| Compound | Symmetry | Method | Average volume per atom [A^3/atom] | lab value |
|---|---|---|---|---|
| ZrSi₂ | P2₁/m | PW91 | 17.0 | ZrSi2 (Cmcm): volume 16.79 Å³/atom (diffraction) |
| ThTe2I2 | C2/m | r2SCAN+D3(BJ) | 40.4 | volume 39.44 Å³/atom (diffraction) |